* orthorhombic Sr-Ag-Al compound SrAg2Al (Cmcm, #63): PET-OMat-S (machine-learned potential) shear modulus (Hill average) 14.62 GPa, Young's modulus (Hill average) 38.76 GPa, highest zone-centre vibration of the computed cell 250.9 cm⁻¹, Poisson's ratio (Hill average) 0.325, longitudinal speed of sound in a polycrystal 3.155 km/s, transverse speed of sound in a polycrystal 1.605 km/s
* tetragonal AgGaSe2 (silver gallium selenide) (P-4m2, #115): TPSS theoretical band gap 0.0 eV; vs experiment: AgGaSe2 (I-42d): band gap = 1.8 eV (powder, optical band gap)
* monoclinic InSeS (C2/m, #12): RPA@r2SCAN formation energy -0.6 eV per atom
* cubic CaCuSb (calcium copper antimonide) (F-43m, #216): WC (remark: doubtful: it includes the strain energy of another functional's geometry) formation energy -0.6 eV per atom